First-principles data

| formula | space group | case | measured | theory | remark | E_form [eV/atom] |
|---|---|---|---|---|---|---|
| Ge7C | P-43m | - | - | r²SCAN | - | 0.30 |
| SiGe₇ | P4̄3m | - | - | LDA | - | 0.01 |
| FeSb2 | Pnnm | - | formation enthalpy = -15.1 kJ/mol (298 K) | GGA-PBEsol | - | -0.10 |
| La₂SSe₂ | P6̄m2 | - | - | GGA-PBE | - | -1.81 |
| SnGe | P6₃/mmc | - | - | LDA | - | 0.15 |
| CdAs | Pbca | - | - | PBE+D4 | doubtful: it includes the strain energy of another functional's geometry | -0.04 |
| W2S3Se | Pmc21 | - | - | rev-vdW-DF2 | doubtful: it includes the strain energy of another functional's geometry | -0.86 |
| GaAlAs₂ | Pmn2₁ | - | - | GGA-PBE | - | -0.42 |
| VFeBr6 | R3 | sheet, 1 layer | - | rev-vdW-DF2 | not the ground state | -0.83 |
| NiIrSi₂ | Pmn2₁ | - | - | MACE-MPA-0 (machine-learned potential) | - | -0.62 |
| TaNb₂N₃ | R32 | - | - | GGA-PBE | - | -1.14 |
| GdAl₂GaO₆ | Cm | - | - | MACE-MPA-0 (machine-learned potential) | - | -2.88 |
| TiO2(B) | C2/m | - | TiO2 (rutile, P42/mnm): formation enthalpy = -944 kJ/mol, or -3.261 eV/atom (298 K) | r²SCAN | - | -3.33 |
| Pb₂HfTiO₆ | Pmm2 | - | - | LDA | doubtful: it includes the strain energy of another functional's geometry | -2.68 |
| HfSiC2 | R3m | - | - | GGA-PBEsol | - | -0.02 |
| BiSbSe2Te | R3m | sheet, 1 layer | - | r2SCAN+rVV10 | doubtful: it includes the strain energy of another functional's geometry | -0.21 |
| MnFeTe₂ | P4̄m2 | - | - | LDA | - | 0.02 |
| GeSi₉ | R3m | - | - | r²SCAN | doubtful: it includes the strain energy of another functional's geometry | 0.01 |
| ScInN₂ | P3m1 | - | - | r²SCAN | doubtful: it includes the strain energy of another functional's geometry | -1.02 |
| IGZO (InGaZnO₄) | R3m | - | - | GGA-PBEsol | - | -1.72 |
| KAg3Se2 | C2/m | - | - | r²SCAN | - | -0.51 |
| Sn₂GeTe₂Se₄ | - | free-standing 2D crystal | - | r²SCAN | doubtful: it includes the strain energy of another functional's geometry | -0.20 |
| Ga8PN5As2 | Imm2 | - | - | MACE-MPA-0 (machine-learned potential) | - | -0.16 |
| Y₇InO₁₂ | Pm | - | - | revTPSS | doubtful: it includes the strain energy of another functional's geometry | -3.30 |
| monoclinic gallium(III) sulfide | - | - | formation enthalpy = -516 kJ/mol (298 K, thermochemical tables) | PET-OMat-S (machine-learned potential) | - | -0.67 |
| In₂Ga₂AlAs₅ | R3m | - | - | GGA-PBE | - | -0.31 |
| ZrSn3Se8 | P-3m1 | - | - | PET-MAD-S 1.6+D3(BJ) (machine-learned potential) | - | -0.69 |
| Sn₄S₅Te₃ | R3m | - | - | GGA-PBEsol | - | -0.28 |
| Na₃InCo₂O₆ | C2/m | - | - | r²SCAN | doubtful: it includes the strain energy of another functional's geometry | -1.66 |
| Cu₄BiAs₂PS₄ | Pm | - | - | LDA | doubtful: it includes the strain energy of another functional's geometry | -0.22 |
| TiSi₃O₈ | P3m1 | - | - | GGA-PBE | doubtful: it includes the strain energy of another functional's geometry | -2.69 |
| Sc₂AlGaO₆ | R3 | - | - | MACE-MPA-0 (machine-learned potential) | - | -3.09 |